First-principles data

Within WC, a neutral interstitial H atom (H_i) in O6P2Pb (space group P2_1/c, #14) (relative to the pure elements, supercell of 72 atoms) (remark: doubtful: it includes the strain energy of another functional's geometry) is found to have an energy of formation of 2.35 eV.
Within LDA, Bi2KO4Rb (space group C2, #5) is found to have a computed VBM–CBM gap of 1.92 eV.
Within PBEsol+DMFT, vanadium incorporated on the Cr sublattice in BaCrS3 (space group P6_3/mmc, #194) (1 out of 6) is found to have a maximum dynamically screened moment of a d shell in the paramagnetic state of 2.201 Bohr magnetons and an instantaneous d-shell moment (maximum over sites) of 2.673 Bohr magnetons.
Föppl-structure LiO was studied in TPSSh, where its computed width of the largest electronic gap close to EF equals 3.601 eV and its computed electronic gap between occupied and empty levels equals 3.601 eV. When it is measured, the optical gap is 3.0 eV (powder, 295 K, UV/Vis diffuse reflectance).
Mn substituting for Cu in Cu3Sn (space group P63/mmc) (8.33% Mn) was studied in HSE06, where its DOS near EF (about ±0.4 eV) equals 0.214 states/eV per atom, its spin polarization near EF equals -2.23 %, its net spin magnetization integrated over the cell equals 4.092 Bohr magnetons and its highest spin magnetic moment among all atomic sites equals 4.254 Bohr magnetons.
Within WC, Mo incorporated on the Rh sublattice (Mo_Rh) in Rh3V (space group Pm-3m, #221) (1 out of 24) (remark: doubtful: it includes the strain energy of another functional's geometry) is found to have a substitution energy of 0.63 eV.
Within HSE06, B4CoFe2La2Pt (space group C222, #21) is found to have a Debye temperature from elastic wave velocities of 458.7 K.
O substituting for N (site 3 of 3) in Ti4VC2N3 (space group R3m) (1 in 12) was studied in SOGGA11 (remark: doubtful: it includes the strain energy of another functional's geometry), where its substitution energy equals -1.33 eV.
AuBaScTe3 (space group P2_1/m, #11) was studied in HSE06, where its computed VBM–CBM gap equals 0.73 eV.
Within r2SCAN, Si substituting for O (next to 2 Nb) in R-Nb2O5 (space group C2/m) (1 in 30) is found to have a net spin magnetization integrated over the cell of 0.000 Bohr magnetons and a highest spin magnetic moment among all atomic sites of 0.000 Bohr magnetons.
A nanosheet of HfS2Te2Zr was studied in HISS, where its VBM depth below vacuum equals 5.45 eV.
Within PET-OMat-S (machine-learned potential), Al2As6Ga3In3P2 (space group C2, #5) is found to have a compression modulus of 59 GPa.